First-principles data

Task: estimate the rVV10 result for a two-dimensional crystal of GeP (R-3m, no. 166) (1 layer).
Answer: energy of formation 0.1 eV/atom

Q: What does HSE06 give for the Ti-Fe-Co-Ga compound TiFeCoGa (F-43m, no. 216) (remark: doubtful: it includes the strain energy of another functional's geometry)?
A: The energy of formation is -0.2 eV/atom.

Q: What does PET-MAD-S 1.6 (machine-learned potential) give for Li2RaGeTe3Se (Cm)?
A: The energy of formation is -1.0 eV/atom.

Task: estimate the GAM result for Hg2MgSeTe3Zn (Pmm2, no. 25).
Answer: energy of formation -0.3 eV/atom

Task: estimate the MACE-MPA-0 (machine-learned potential) result for Sc3ZrO6 (P21/m).
Answer: energy of formation -3.5 eV/atom

Q: What does HSE06 give for the barium calcium telluride BaCa4Te5 (C2/m, no. 12)?
A: The energy of formation is -1.9 eV/atom.

Task: estimate the r²SCAN result for the Ti-Rh-Al compound TiRh6Al5 (Cmmm, no. 65).
Answer: energy of formation -1.1 eV/atom

Q: What does GGA-PBEsol give for MgZn2HgSTe3 (Pm)?
A: The energy of formation is -0.5 eV/atom.

Q: What does MS1 give for Ca2V2O7 (C2/m) (remark: doubtful: it includes the strain energy of another functional's geometry)?
A: The energy of formation is -2.9 eV/atom.
In experiments on Ca2V2O7 (P-1), the formation enthalpy is -3083 kJ/mol, or -2.905 eV/atom (298 K, Kubaschewski's thermochemical tables).

Q: What does r²SCAN give for SrPd4In (F-43m)?
A: The energy of formation is -0.5 eV/atom.

Q: What does BEEF-vdW give for Cd2S2TeZn (Cm, no. 8) (remark: doubtful: it includes the strain energy of another functional's geometry)?
A: The energy of formation is -0.6 eV/atom.

Task: estimate the PET-MAD-S 1.6 (machine-learned potential) result for Ca3Y3As2PS3 (Cm).
Answer: energy of formation -2.1 eV/atom